Relaxed structures from a DFT study of Pt on Hf's site in HfSiO4 (I41/amd)

They can include metastable forms and reference structures, such as a clean host or a free molecule. Learned potentials proposed many of the starting structures, and made any amorphous part.

A periodic cell (Hf41O168PtSi42), relaxed in r2SCAN with forces of up to 0.12 eV/Å left:
252
Lattice="-13.1625 0 5.9708 -6.5812 -13.1625 0 3.2906 3.2906 14.927" pbc="T T T"
O -4.576 -8.226 0.374
Si -3.297 -4.938 0.742
O -6.58 -12.677 1.165
O -6.582 -10.248 1.17
Pt -6.583 -8.226 1.199
O -9.866 -12.729 1.829
O -3.295 -6.153 1.829
O -3.295 -3.724 1.828
Hf -3.29 -1.646 2.235
Si -6.582 -11.483 2.257
Si -6.581 -4.969 2.257
O -5.363 -1.657 2.65
O -1.215 -1.63 2.649
O -7.821 -8.228 2.758
O -5.346 -8.228 2.758
O -11.948 -11.515 3.316
O -7.797 -11.488 3.335
O -7.796 -4.964 3.337
O -5.366 -4.964 3.336
Hf -9.876 -11.52 3.733
Hf -9.876 -4.931 3.734
Hf -3.287 -4.932 3.734
Si -6.581 -1.647 3.727
Si -6.584 -8.227 3.86
O -9.876 -9.437 4.143
O -9.876 -7.013 4.143
O -3.29 -7.015 4.142
O -9.871 -2.864 4.148
O -3.287 -2.86 4.143
O -3.291 -0.428 4.144
O -13.178 -9.437 4.808
O -13.178 -7.01 4.808
O -6.581 -2.859 4.811
O -6.582 -0.428 4.805
O 0.001 -0.43 4.812
O -6.585 -9.456 4.872
O -6.584 -6.997 4.87
Hf -13.17 -11.516 5.218
Hf -6.582 -11.542 5.249
Si -9.878 -8.225 5.23
Hf -13.17 -4.922 5.223
Hf -6.581 -4.91 5.248
Si -9.87 -1.642 5.223
Si -3.289 -1.644 5.224
O -17.67 -11.516 5.628
O -15.238 -11.513 5.637
O -11.092 -11.506 5.634
O -8.658 -11.514 5.641
O -11.092 -4.939 5.638
O -8.658 -4.935 5.643
O -4.504 -4.933 5.643
O -2.072 -4.939 5.634
O -15.299 -8.225 6.296
O -11.099 -8.223 6.302
O -8.658 -8.225 6.309
O -4.513 -8.228 6.306
O -11.085 -1.638 6.304
O -8.653 -1.641 6.303
O -4.508 -1.644 6.3
O -2.07 -1.644 6.3
Si -16.46 -11.513 6.712
Si -9.877 -11.512 6.717
Hf -13.173 -8.219 6.697
Si -9.877 -4.934 6.72
Si -3.285 -4.936 6.721
Hf -13.161 -1.613 6.712
Hf -6.58 -1.635 6.718
Hf -6.582 -8.225 6.784
O -13.169 -10.289 7.125
O -13.168 -6.147 7.126
O -6.586 -6.145 7.148
O -13.162 -3.706 7.128
O -6.586 -3.712 7.13
O -6.582 0.439 7.124
O 0.003 0.423 7.134
O -6.583 -10.308 7.153
O -16.459 -10.297 7.797
O -9.873 -10.294 7.795
O -9.874 -6.152 7.799
O -3.288 -6.157 7.794
O -9.876 -3.716 7.797
O -3.285 -3.717 7.794
O -9.877 0.437 7.798
O -3.295 0.432 7.789
Si -13.164 -11.507 8.206
Hf -16.398 -8.225 8.198
Hf -9.877 -8.224 8.216
Hf -3.281 -8.228 8.213
Si -13.161 -4.925 8.204
Si -6.585 -4.924 8.218
Hf -9.871 -1.641 8.207
Hf -3.288 -1.645 8.208
Si 0.001 1.634 8.223
O -14.367 -8.225 8.609
O -11.946 -8.223 8.614
O -7.798 -8.224 8.635
O -5.369 -8.228 8.634
O -11.946 -1.628 8.618
O -7.799 -1.64 8.618
O -5.369 -1.64 8.616
O -1.208 -1.647 8.617
O -18.53 -11.487 9.307
O -14.381 -11.507 9.283
O -11.948 -11.508 9.285
O -14.378 -4.935 9.285
O -11.945 -4.933 9.287
O -7.801 -4.925 9.293
O -5.364 -4.926 9.283
O -1.218 1.635 9.295
O 1.22 1.635 9.296
Hf -16.45 -11.52 9.704
Si -13.152 -8.226 9.7
Si -6.582 -8.228 9.72
Hf -9.867 -4.933 9.706
Hf -3.288 -4.935 9.71
Si -13.161 -1.642 9.698
Si -6.583 -1.641 9.7
Si 0.007 -1.648 9.7
Hf -3.291 1.645 9.702
O -16.454 -9.438 10.113
O -9.871 -9.44 10.114
O -9.869 -7.01 10.117
O -3.288 -7.027 10.106
O -9.871 -2.859 10.113
O -3.289 -2.847 10.105
O -9.87 -0.427 10.116
O -3.291 -0.421 10.089
O -6.594 -9.452 10.784
O -13.163 -9.442 10.776
O -13.162 -7.009 10.774
O -6.583 -7.01 10.79
O -13.16 -2.861 10.774
O -6.584 -2.854 10.781
O -6.594 -0.42 10.772
O 0.015 -0.429 10.776
Si -16.452 -8.226 11.201
Si -9.866 -8.227 11.198
Si -3.289 -8.247 11.184
Hf -13.157 -4.936 11.189
Hf -6.555 -4.931 11.198
Si -9.868 -1.645 11.195
Si -3.29 -1.627 11.182
Hf -6.578 1.642 11.194
Hf 0.001 1.639 11.203
O -17.669 -11.522 11.614
O -15.237 -11.515 11.603
O -11.079 -4.937 11.608
O -8.642 -4.936 11.611
O -4.503 -4.937 11.561
O -2.076 -4.938 11.558
O -4.506 1.641 11.607
O -2.076 1.639 11.609
O 2.078 1.65 11.609
O -4.518 -8.291 12.243
O -4.519 -1.583 12.241
O -2.061 -1.583 12.241
O -15.234 -8.228 12.275
O -11.085 -8.229 12.273
O -8.651 -8.228 12.279
O -11.086 -1.648 12.273
O -8.652 -1.649 12.276
Hf -13.157 -8.229 12.687
Hf -6.569 -8.228 12.694
Si -9.858 -4.94 12.685
Si -3.289 -4.937 12.674
Hf -13.159 -1.656 12.689
Hf -6.57 -1.645 12.686
Hf -0.01 -1.648 12.684
Si -9.868 1.642 12.689
Si -3.291 1.631 12.692
O -13.159 -10.303 13.1
O -6.587 -10.304 13.104
O -13.153 -6.156 13.09
O -6.535 -6.152 13.107
O -13.153 -3.725 13.09
O -6.536 -3.72 13.104
O -6.588 0.429 13.096
O 0.009 0.427 13.101
O -3.287 -6.256 13.572
O -3.288 -3.618 13.572
O -16.452 -10.303 13.762
O -9.871 -10.31 13.769
O -9.858 -6.155 13.769
O -9.859 -3.726 13.77
O -9.866 0.424 13.767
O -3.29 0.422 13.778
Hf -3.289 -8.169 14.138
Hf -3.29 -1.704 14.137
Hf -9.865 -8.24 14.18
Si -13.153 -4.941 14.171
Si -6.492 -4.936 14.187
Hf -9.865 -1.648 14.18
Si -6.58 1.641 14.179
Si 0.001 1.643 14.181
O -14.37 -8.23 14.588
O -11.939 -8.227 14.588
O -7.794 -8.226 14.597
O -5.361 -8.224 14.589
O -11.94 -1.654 14.589
O -7.794 -1.651 14.595
O -5.362 -1.648 14.587
O -1.218 -1.649 14.586
O -14.371 -4.939 15.243
O -11.936 -4.941 15.249
O -7.739 -4.937 15.258
O -5.298 -4.935 15.304
O -7.795 1.64 15.26
O -5.364 1.634 15.258
O -1.214 1.638 15.264
O 1.216 1.649 15.264
Si -13.154 -8.231 15.67
Si -6.573 -8.224 15.671
Hf -9.874 -4.943 15.655
Si -6.573 -1.65 15.67
Hf -9.869 1.64 15.674
Hf -3.291 1.613 15.668
O -16.449 -9.453 16.062
O -9.871 -9.457 16.085
O -9.867 -7.016 16.083
O -9.866 -2.872 16.087
O -3.292 -2.914 16.098
O -3.289 -0.485 16.091
O -9.87 -0.438 16.085
O -13.146 -9.451 16.743
O -13.157 -7.015 16.75
O -13.157 -2.864 16.75
O -6.577 -7.009 16.757
O -6.577 -2.865 16.756
O -6.575 -0.437 16.756
Si -9.874 -8.236 17.161
Hf -13.189 -4.938 17.158
Hf -6.644 -4.935 17.156
Si -9.873 -1.653 17.165
Hf -6.581 1.643 17.163
O -11.105 -4.938 17.57
O -8.677 -4.938 17.571
O -8.653 1.645 17.58
O -4.504 1.627 17.573
O -15.222 -8.292 18.213
O -11.089 -8.227 18.244
O -8.657 -1.651 18.246
O -11.089 -1.65 18.246
Hf -13.172 -8.227 18.654
Si -9.9 -4.933 18.653
Si -9.87 1.658 18.663
O -13.208 -6.153 19.072
O -13.209 -3.721 19.071
O -6.571 2.859 19.066
O -9.87 0.435 19.739
O -9.87 2.866 19.751
Si -13.256 -4.936 20.153
O -11.948 -1.648 20.566

A periodic cell (Hf41O168PtSi42, charge -2), relaxed in r2SCAN:
252
Lattice="-13.1625 0 5.9708 -6.5812 -13.1625 0 3.2906 3.2906 14.927" pbc="T T T"
O -4.504 -8.226 0.466
Si -3.292 -4.937 0.747
O -6.582 -10.307 1.026
O -6.579 -12.72 1.178
O -9.867 -12.737 1.82
O -3.275 -6.139 1.845
O -3.294 -3.714 1.822
Si -6.582 -11.448 2.198
Si -6.581 -5.004 2.2
Hf -3.289 -1.644 2.237
O -5.36 -1.646 2.652
O -1.215 -1.64 2.652
O -7.973 -8.226 3.007
O -5.199 -8.228 3.005
O -11.952 -11.536 3.322
O -7.793 -11.456 3.299
O -5.371 -11.455 3.3
O -7.793 -4.998 3.3
O -5.369 -4.995 3.3
Hf -9.872 -11.504 3.727
Hf -9.873 -4.951 3.731
Hf -3.291 -4.947 3.73
Si -6.579 -1.655 3.728
Si -6.586 -8.226 3.788
O -9.868 -2.868 4.143
O -3.29 -2.861 4.141
O -3.285 -0.426 4.141
O -9.989 -9.466 4.196
O -9.99 -6.987 4.197
O -3.184 -6.985 4.197
O -13.167 -9.445 4.815
O -13.167 -7.009 4.817
O -6.579 -2.874 4.799
O -6.585 -0.438 4.809
O 0.002 -0.414 4.801
O -6.586 -9.446 4.898
O -6.583 -7.007 4.896
Hf -13.164 -11.517 5.223
Hf -6.582 -11.488 5.219
Si -9.914 -8.227 5.241
Hf -6.581 -4.963 5.219
Hf -13.165 -4.932 5.229
Si -9.868 -1.65 5.22
Si -3.287 -1.644 5.219
O -17.657 -11.533 5.62
O -15.232 -11.516 5.642
O -11.098 -11.539 5.646
O -8.658 -11.516 5.63
O -8.66 -4.932 5.633
O -4.502 -4.928 5.633
O -2.061 -4.907 5.649
O -11.097 -4.909 5.652
O -15.256 -8.224 6.289
O -11.114 -8.225 6.344
O -8.685 -8.225 6.312
O -4.49 -8.228 6.313
O -11.083 -1.648 6.302
O -8.653 -1.649 6.301
O -4.505 -1.644 6.298
O -2.07 -1.643 6.298
Si -16.455 -11.514 6.717
Si -9.873 -11.517 6.711
Hf -13.196 -8.223 6.726
Hf -6.587 -8.224 6.725
Si -9.873 -4.929 6.718
Si -3.286 -4.929 6.715
Hf -6.58 -1.651 6.71
Hf -13.161 -1.615 6.713
O -13.165 -10.303 7.132
O -13.164 -6.142 7.137
O -6.594 -6.146 7.148
O -13.164 -3.704 7.134
O -6.591 -3.714 7.123
O -6.586 0.424 7.131
O 0.003 0.424 7.131
O -6.585 -10.306 7.155
O -16.439 -10.313 7.813
O -9.872 -10.304 7.797
O -9.873 -6.143 7.801
O -3.288 -6.149 7.79
O -9.864 -3.714 7.8
O -3.292 -3.711 7.791
O -9.875 0.425 7.791
O -3.285 0.429 7.786
Si -13.165 -11.52 8.209
Hf -9.883 -8.223 8.208
Hf -3.289 -8.229 8.209
Si -13.16 -4.921 8.211
Si -6.589 -4.924 8.21
Hf -9.871 -1.641 8.208
Hf -3.288 -1.642 8.209
Si 0 1.635 8.216
Hf -16.493 -8.225 8.252
O -14.374 -8.225 8.614
O -11.946 -8.224 8.642
O -7.807 -8.219 8.627
O -5.369 -8.226 8.627
O -7.798 -1.65 8.62
O -11.941 -1.64 8.622
O -5.368 -1.645 8.618
O -1.207 -1.647 8.618
O -14.376 -11.524 9.292
O -11.945 -11.515 9.285
O -14.371 -4.917 9.297
O -11.941 -4.927 9.291
O -7.8 -4.921 9.296
O -5.367 -4.922 9.27
O -1.217 1.63 9.293
O 1.218 1.636 9.293
Hf -16.456 -11.502 9.699
Hf -9.871 -11.515 9.698
Si -13.171 -8.225 9.707
Si -6.588 -8.226 9.703
Hf -9.862 -4.933 9.709
Hf -3.286 -4.935 9.693
Si -13.159 -1.632 9.698
Si -6.583 -1.644 9.701
Si 0.007 -1.646 9.702
O -9.87 -9.441 10.118
O -9.869 -7.005 10.122
O -3.288 -7.03 10.106
O -9.868 -2.858 10.118
O -3.286 -2.84 10.106
O -9.87 -0.426 10.113
O -3.291 -0.416 10.079
O -16.347 -9.466 10.167
O -6.606 -9.451 10.771
O -13.167 -9.441 10.789
O -13.166 -7.007 10.786
O -6.585 -7.011 10.786
O -13.154 -2.85 10.779
O -6.583 -2.857 10.786
O -6.6 -0.421 10.769
O 0.025 -0.423 10.771
Si -3.288 -8.254 11.18
Si -16.427 -8.226 11.21
Si -9.866 -8.224 11.197
Hf -13.157 -4.93 11.194
Hf -6.55 -4.934 11.202
Si -9.865 -1.64 11.195
Si -3.289 -1.617 11.182
Hf -6.584 1.644 11.194
Hf 0.001 1.644 11.197
O -4.506 -4.935 11.522
O -2.067 -4.937 11.519
O -17.668 -11.528 11.602
O -15.23 -11.544 11.616
O -11.075 -4.933 11.609
O -8.64 -4.935 11.62
O -4.507 1.644 11.606
O -2.077 1.642 11.607
O 2.078 1.65 11.606
O -4.528 -8.335 12.222
O -4.529 -1.537 12.224
O -2.049 -1.534 12.224
O -15.223 -8.226 12.31
O -11.083 -8.226 12.275
O -8.65 -8.223 12.277
O -11.083 -1.641 12.272
O -8.65 -1.647 12.277
Si -3.285 -4.936 12.629
Hf -13.159 -8.223 12.695
Hf -6.566 -8.224 12.689
Si -9.859 -4.938 12.693
Hf -13.157 -1.64 12.682
Hf -6.566 -1.648 12.69
Hf -0.011 -1.649 12.691
Si -9.872 1.634 12.683
Si -3.291 1.642 12.69
O -13.156 -10.3 13.106
O -6.593 -10.303 13.098
O -13.139 -6.147 13.095
O -6.519 -6.147 13.121
O -13.136 -3.715 13.093
O -6.521 -3.724 13.121
O -6.588 0.431 13.096
O 0.015 0.431 13.097
O -3.287 -6.321 13.414
O -3.285 -3.55 13.414
O -16.453 -10.311 13.758
O -9.871 -10.297 13.762
O -9.868 -6.156 13.769
O -9.868 -3.719 13.769
O -9.876 0.421 13.768
O -3.29 0.438 13.779
Hf -3.289 -8.19 14.137
Hf -3.289 -1.682 14.139
Hf -9.864 -8.231 14.183
Si -13.137 -4.931 14.176
Si -6.516 -4.936 14.224
Hf -9.866 -1.652 14.184
Si -6.58 1.642 14.179
Si 0.001 1.645 14.178
O -14.368 -8.225 14.603
O -11.939 -8.221 14.593
O -7.8 -8.223 14.598
O -5.375 -8.241 14.576
O -11.94 -1.651 14.59
O -7.8 -1.65 14.599
O -5.376 -1.633 14.578
O -1.204 -1.631 14.578
O -14.365 -4.931 15.231
O -7.787 -4.937 15.244
O -11.928 -4.935 15.261
O -7.797 1.64 15.257
O -5.364 1.638 15.258
O -1.214 1.644 15.258
O 1.216 1.648 15.259
O -5.375 -4.935 15.397
Si -13.151 -8.228 15.678
Si -6.577 -8.224 15.673
Hf -9.847 -4.942 15.683
Pt -3.295 -4.935 15.674
Si -6.578 -1.649 15.674
Hf -9.872 1.642 15.669
Hf -3.289 1.614 15.671
O -16.449 -9.458 16.05
O -3.291 -2.855 15.954
O -9.874 -9.455 16.087
O -9.873 -7.02 16.09
O -9.873 -2.863 16.091
O -9.873 -0.433 16.089
O -3.288 -0.443 16.105
O -13.132 -9.453 16.743
O -6.577 -0.426 16.748
O -13.151 -7.013 16.76
O -6.598 -7.022 16.771
O -13.156 -2.86 16.755
O -6.6 -2.85 16.771
Si -9.876 -8.24 17.167
Hf -13.181 -4.937 17.169
Hf -6.552 -4.936 17.211
Si -9.876 -1.647 17.171
Hf -6.577 1.642 17.165
O -11.105 -4.937 17.595
O -8.675 -4.938 17.571
O -8.653 1.642 17.578
O -4.505 1.638 17.576
O -15.211 -8.336 18.193
O -11.092 -8.23 18.248
O -11.094 -1.651 18.248
O -8.661 -1.634 18.252
Hf -13.174 -8.225 18.662
Si -9.881 -4.936 18.663
Si -9.87 1.648 18.661
O -13.224 -6.149 19.093
O -13.225 -3.724 19.09
O -6.567 2.855 19.067
O -9.876 0.427 19.735
O -9.868 2.853 19.75
Si -13.233 -4.936 20.192
O -11.942 -1.648 20.57

A periodic cell (Hf41O168PtSi42, charge -4), relaxed in r2SCAN with forces of up to 0.10 eV/Å left:
252
Lattice="-13.1625 0 5.9708 -6.5812 -13.1625 0 3.2906 3.2906 14.927" pbc="T T T"
O -4.375 -8.203 0.405
Si -3.277 -4.929 0.752
O -5.956 -10.578 0.902
O -6.697 -12.786 1.244
Pt -7.147 -9.242 1.708
O -9.846 -12.75 1.811
O -3.296 -3.703 1.821
O -3.224 -6.116 1.856
Si -6.584 -11.434 2.232
Si -6.577 -4.926 2.244
Hf -3.285 -1.646 2.247
O -1.225 -1.688 2.685
O -5.347 -1.611 2.667
O -7.967 -7.854 2.95
O -5.074 -7.975 3.071
O -11.939 -11.556 3.323
O -7.795 -4.922 3.347
O -7.792 -11.671 3.394
O -5.363 -4.932 3.351
Hf -9.84 -11.516 3.728
Si -6.521 -8.218 3.72
Hf -9.87 -4.956 3.734
Hf -3.287 -4.955 3.745
Si -6.571 -1.642 3.732
O -9.877 -2.877 4.146
O -9.863 -9.453 4.155
O -10.008 -6.971 4.21
O -3.292 -2.866 4.155
O -3.295 -0.433 4.157
O -3.076 -6.937 4.253
O -13.099 -9.452 4.787
O -13.108 -7 4.793
O -6.574 -2.854 4.816
O 0.019 -0.456 4.845
O -6.577 -0.429 4.821
O -6.592 -9.426 4.866
O -6.579 -7.011 4.903
Hf -13.139 -11.51 5.218
Hf -6.579 -11.507 5.206
Si -9.879 -8.225 5.22
Hf -6.577 -4.97 5.224
Hf -13.158 -4.931 5.226
Si -9.869 -1.654 5.215
Si -3.288 -1.651 5.23
O -17.555 -11.698 5.512
O -15.182 -11.506 5.646
O -11.076 -11.526 5.644
O -8.646 -11.515 5.668
O -11.095 -4.899 5.655
O -8.656 -4.937 5.653
O -4.499 -4.932 5.657
O -2.051 -4.872 5.675
O -15.114 -8.231 6.197
O -11.078 -8.262 6.329
O -8.667 -8.216 6.312
O -4.474 -8.223 6.297
O -2.071 -1.65 6.311
O -11.084 -1.641 6.297
O -8.655 -1.65 6.298
O -4.502 -1.647 6.312
Si -16.438 -11.536 6.69
Si -9.867 -11.52 6.727
Hf -13.152 -8.224 6.717
Hf -6.574 -8.22 6.689
Si -9.874 -4.93 6.722
Si -3.283 -4.926 6.731
Hf -13.172 -1.598 6.729
Hf -6.579 -1.649 6.706
O -13.128 -10.305 7.13
O -6.578 -10.301 7.148
O -13.146 -6.142 7.134
O -13.163 -3.704 7.132
O -6.586 -3.711 7.135
O -6.564 0.422 7.136
O 0.007 0.421 7.141
O -6.583 -6.149 7.16
O -16.429 -10.331 7.786
O -9.87 -10.31 7.813
O -3.276 -6.152 7.796
O -9.881 -6.148 7.802
O -9.865 -3.715 7.804
O -3.3 -3.714 7.814
O -9.868 0.417 7.783
O -3.292 0.423 7.802
Hf -16.518 -8.212 8.145
Si -13.153 -11.519 8.207
Hf -9.867 -8.23 8.2
Hf -3.286 -8.232 8.189
Si -13.158 -4.919 8.207
Si -6.585 -4.925 8.214
Hf -3.289 -1.651 8.226
Hf -9.876 -1.638 8.206
Si 0.003 1.642 8.211
O -14.364 -8.231 8.586
O -11.929 -8.223 8.646
O -7.802 -8.226 8.621
O -5.359 -8.234 8.618
O -11.941 -1.651 8.634
O -7.801 -1.642 8.614
O -5.366 -1.64 8.621
O -1.212 -1.646 8.625
O -18.529 -11.546 9.327
O -14.368 -11.526 9.286
O -11.939 -11.517 9.292
O -14.359 -4.905 9.303
O -11.938 -4.932 9.285
O -7.802 -4.925 9.293
O -5.366 -4.925 9.282
O -1.214 1.63 9.292
O 1.221 1.639 9.29
Hf -16.467 -11.491 9.688
Si -13.177 -8.226 9.689
Si -6.58 -8.234 9.691
Hf -9.871 -4.939 9.706
Hf -3.293 -4.94 9.732
Si -13.158 -1.648 9.713
Si -6.586 -1.64 9.694
Si 0.006 -1.647 9.702
Hf -3.285 1.635 9.712
O -9.859 -9.453 10.12
O -9.864 -7.015 10.116
O -3.291 -7.03 10.097
O -9.871 -2.861 10.12
O -3.287 -2.853 10.118
O -9.863 -0.428 10.108
O -3.288 -0.431 10.104
O -16.359 -9.468 10.151
O -6.605 -9.457 10.763
O -13.166 -9.444 10.775
O -13.167 -7.013 10.78
O -6.582 -7.016 10.769
O -13.14 -2.869 10.792
O -6.591 -2.859 10.761
O -6.597 -0.421 10.766
O 0.022 -0.425 10.771
Si -3.292 -8.255 11.164
Si -16.412 -8.219 11.183
Si -9.862 -8.234 11.192
Hf -13.17 -4.935 11.193
Hf -6.566 -4.935 11.194
Si -9.865 -1.638 11.192
Si -3.288 -1.64 11.209
Hf -6.582 1.643 11.189
Hf 0.005 1.641 11.197
O -17.662 -11.528 11.614
O -15.222 -11.544 11.614
O -2.08 -4.957 11.569
O -11.098 -4.944 11.596
O -8.672 -4.946 11.605
O -4.515 -4.939 11.567
O -4.502 1.622 11.611
O -2.073 1.62 11.613
O 2.084 1.644 11.599
O -4.534 -8.327 12.197
O -4.539 -1.595 12.228
O -2.04 -1.593 12.233
O -15.216 -8.262 12.308
O -11.084 -8.239 12.262
O -8.647 -8.228 12.27
O -11.08 -1.64 12.274
O -8.652 -1.64 12.272
Hf -13.16 -8.229 12.682
Hf -6.555 -8.218 12.681
Si -3.299 -4.962 12.701
Si -9.888 -4.946 12.685
Hf -0.015 -1.66 12.694
Hf -13.156 -1.644 12.688
Hf -6.561 -1.646 12.682
Si -9.863 1.632 12.681
Si -3.289 1.6 12.702
O -13.149 -10.302 13.097
O -6.574 -10.305 13.095
O -13.16 -6.155 13.101
O -6.595 -6.143 13.083
O -13.143 -3.718 13.109
O -6.635 -3.715 13.052
O -6.587 0.432 13.094
O 0.018 0.431 13.094
O -3.32 -6.32 13.515
O -3.29 -3.617 13.535
O -9.87 -10.311 13.746
O -9.915 -6.172 13.748
O -9.917 -3.718 13.748
O -16.446 -10.317 13.759
O -9.869 0.419 13.766
O -3.289 0.403 13.793
Hf -3.223 -8.215 14.116
Hf -9.857 -8.241 14.171
Si -13.165 -4.938 14.182
Si -6.642 -4.913 14.166
Hf -9.869 -1.657 14.178
Si -6.575 1.644 14.175
Si 0.007 1.643 14.178
Hf -3.286 -1.794 14.259
O -7.785 -8.253 14.574
O -14.367 -8.232 14.594
O -11.936 -8.232 14.579
O -5.35 -8.203 14.582
O -11.943 -1.645 14.59
O -7.813 -1.644 14.596
O -5.393 -1.639 14.577
O -1.184 -1.633 14.583
O -14.387 -4.935 15.246
O -7.921 -4.939 15.171
O -7.795 1.643 15.249
O -11.957 -4.946 15.266
O -5.517 -4.81 15.28
O -5.362 1.649 15.254
O 1.219 1.63 15.26
O -1.209 1.654 15.254
Si -13.147 -8.231 15.663
Si -6.569 -8.234 15.664
Hf -9.89 -4.945 15.684
Si -6.59 -1.644 15.672
Hf -9.866 1.64 15.663
Hf -3.28 1.622 15.665
O -16.444 -9.461 16.041
O -9.859 -9.448 16.071
O -9.869 -7.025 16.079
O -9.885 -2.859 16.084
O -3.284 -2.763 16.052
O -9.877 -0.431 16.085
O -3.282 -0.339 16.181
O -13.128 -9.455 16.73
O -13.146 -7.016 16.737
O -13.156 -2.868 16.741
O -6.569 -0.415 16.739
O -6.7 -7.042 16.756
O -6.655 -2.826 16.78
Hf -6.54 -4.926 17.114
Si -9.851 -8.241 17.159
Hf -13.185 -4.943 17.183
Si -9.878 -1.646 17.168
Hf -6.562 1.637 17.163
O -8.654 -4.94 17.543
O -11.087 -4.942 17.594
O -8.647 1.64 17.571
O -4.5 1.669 17.586
O -15.208 -8.317 18.171
O -11.07 -8.234 18.235
O -11.096 -1.654 18.241
O -8.665 -1.617 18.247
Hf -13.139 -8.243 18.637
Si -9.844 -4.933 18.649
Si -9.863 1.633 18.654
O -6.531 2.827 19.035
O -13.168 -6.165 19.061
O -13.161 -3.733 19.05
O -9.876 0.415 19.723
O -9.862 2.837 19.74
Si -13.14 -4.943 20.162
O -11.93 -1.646 20.569
